## ZnK4P2 (space group R-3m, no. 166)
GGA-PBE results
lattice constant a: 5.657 Å
lattice constant c: 26.27 Å
density: 1.942 g/cm³
mean distance to the nearest neighbour: 2.846 Å
shortest distance from Zn to its first shell of neighbours: 2.224 Å
longest distance from Zn to its first shell of neighbours: 2.224 Å
experiment: a = 5.664 Å (single crystal, single-crystal X-ray diffraction)

## Ta3Zr2C5 (space group R-3m, no. 166), -2.4% biaxial strain in the (0001) plane
GGA-PBEsol results
density of states within about 0.2 eV of the Fermi level: 0.268 states/eV per atom
energy relative to the unstrained cell: 26.41 meV/atom
mean in-plane stress, positive in tension: -15.50 GPa

## Sr2TiRuO6 (space group P4/mmm), -3% uniaxial strain along [100]
GGA-PBE results
lattice constant c: 3.917 Å
density: 5.769 g/cm³
mean distance to the nearest neighbour: 2.105 Å
shortest distance from O to its first shell of neighbours: 1.946 Å
longest distance from O to its first shell of neighbours: 1.984 Å
mean transverse strain: 0.859 %

## Rh2Th (space group P6_3/mmc, no. 194), at 6 GPa
optB88-vdW results
density of states within about 0.2 eV of the Fermi level: 0.275 states/eV per atom

## alpha-Si3N4
GFN1-xTB (tight binding) results
mean electron effective mass: 0.88 m_e
experiment: Si3N4 (amorphous): electron mass 0.5 m_e (film, approximate value)

## CrTiO4 (space group Pmn2_1, no. 31)
GGA-PBEsol results
longest distance from O to its first shell of neighbours: 2.006 Å

## MoPtPb2H12 (space group C2/m, no. 12)
GGA-PBE results
density: 6.280 g/cm³
mean distance to the nearest neighbour: 1.788 Å
lattice constant a: 5.859 Å
lattice constant b: 7.152 Å
lattice constant c: 9.068 Å
β of the conventional cell: 93.06 °

## LaB6 (space group Pm-3m, no. 221)
DFT-LDA results
density of states within about 0.2 eV of the Fermi level: 0.130 states/eV per atom

## ordered In0.5Ga0.5Te (space group P-6m2, no. 187)
PET-OMat-S+D3(BJ) (machine-learned potential) results
lowest optical phonon at the zone centre (negative if imaginary): 20.86 cm⁻¹

## MnSiN2 (space group Pna21), +0.5% biaxial strain in the (010) plane
GGA-PBEsol results
net magnetic moment: 0.0 μB/atom

## MoZrN2 (space group P-3m1, no. 164), -4.5% biaxial strain in the (0001) plane, other dimensions held
GGA-PBE results
density of states within about 0.2 eV of the Fermi level: 0.262 states/eV per atom
energy relative to the unstrained cell: 97.52 meV/atom
mean in-plane stress, positive in tension: -34.48 GPa

## In4P2AsSb (space group Cm, no. 8)
GGA-PBE results
formation energy: -0.2 eV/atom